First-principles data

- Ru2Ni2SnGeSi2 (Pm): DFT-PBE computed E_g 0.0 eV
- NiPO3 (C2/m, monoclinic), neutral O monovacancy (site 2 of 2), 30-atom cell: rev-vdW-DF2 (remark: not the ground state) net spin magnetic moment per cell 10 μ_B, largest local magnetic moment (spin contribution) 1.547 μ_B
- IrCuAl4 (I422, tetragonal): DFT-PBE atomic volume 15 A^3/atom
- Mg5ZnS6 (Cmmm, orthorhombic), neutral Mg monovacancy (site 3 of 3), 24-atom cell: DFT (LDA) (remark: doubtful) net spin magnetic moment per cell 0.015 μ_B
- CrF3 (R-3c), (10-10) surface, 7.1 Å film: AM05 ionization energy 6.1 eV
- IrO2, (100)-cut slab, about 11 Å thick, with S for the outermost O: DFT-PBE electron work function 5.4 eV
- PbSrNb2O6 (100) (I-42m, tetragonal), 5.7 Å film: DFT-r2SCAN electron work function 3.0 eV
- H4MnO2Cl2 (C2/m, monoclinic), Se replacing Cl, 1 in 8: DFT-PBEsol (remark: not the ground state) net spin magnetic moment per cell 19 μ_B, largest local magnetic moment (spin contribution) 4.447 μ_B
- Ti2SnO6 (C222, orthorhombic): DFT-HSE06 computed E_g 5.2 eV
- HfBiZn (110) (P4/mmm, tetragonal), 4.6 Å film: DFT-PBEsol (remark: doubtful: the cells may differ in a second way, such as a distortion that only some of them made, so their differences needn't come from the stated change) electron work function 4.5 eV
- In3PAs2 (11-20) (P3m1, trigonal), 8.6 Å film: DFT-HSE06 computed smallest valence-to-conduction band gap at the same k-point 1.562 eV; vs measured: bulk In3PAs2 (alloy, F-43m): band gap = 0.7 eV (0 K, transmission edge and photoluminescence)
- InAl3O6 (R3, rhombohedral), neutral In monovacancy, 40-atom cell, from the pure elements: RPBE (remark: doubtful: it includes the strain energy of another functional's geometry) energy of formation 6.6 eV
- MnP-type PdGe (001) (Pnma, orthorhombic), 12.7 Å film: DFT-PBE mean nearest-neighbour (NN) spacing 2.521 angstrom, slab thickness between the outermost nuclei 11.57 angstrom, minimum nearest-neighbour distance 2.497 angstrom
- ScSbSe2Te (R3m, rhombohedral), ultrathin sheet, 1 layer: DFT (LDA) (remark: doubtful) ionization energy 5.8 eV
- MgAl2 (Cmmm), neutral B interstitial, 36-atom cell, Mg-rich: DFT-PBE energy of formation 1.0 eV
- TiGeO4 (C2/c), Nb substituting for Ti, 1 in 4: MS2 net spin magnetic moment per cell 1 μ_B, largest local magnetic moment (spin contribution) 0.427 μ_B
- ZrTi2N3 (10-10) (P-3m1, trigonal), 5.4 Å film: DFT-PBE electron work function 4.1 eV
- MoSiC2 (P63mc, hexagonal): DFT-r2SCAN computed E_g 0.0 eV
- NbW2CN2 (100) (C2, monoclinic), 6.1 Å film: PET-OMAD-S (machine-learned potential) surface energy 3.1 J/m²
- HfSnO4 (P21/m, monoclinic), neutral O monovacancy (next to 1 Hf and 3 Sn), 24-atom cell: DFT (LDA) avg. 1NN radial relaxation around the defect (+ outward, − inward) 0.066 angstrom, largest displacement magnitude among host-lattice atoms 0.479 angstrom
- bcc In (111), 6.4 Å film: DFT (LDA) (remark: doubtful: it includes the strain energy of another functional's geometry) surface energy 0.5 J/m²; vs measured: In (phase not stated): mean surface energy = 0.674 J/m² (high temperature, printed temperature unit doubtful)
- SiGe5N8 (Pm, monoclinic): DFT (LDA) (remark: doubtful: it includes the strain energy of another functional's geometry) mixing energy relative to Si3N4 and Ge3N4 in the P63/m structure 9.094 meV atom⁻¹
- baddeleyite-type HfO2 (001), 7.9 Å film: DFT-PBE computed E_g 4.3 eV; vs measured: bulk HfO2 (monoclinic, P21/c): band gap = 5.8 eV
- wurtzite GeC (10-10) (P63mc, hexagonal), 8.4 Å film, hydrogen-capped: HSE06@PBE ionization energy 5.0 eV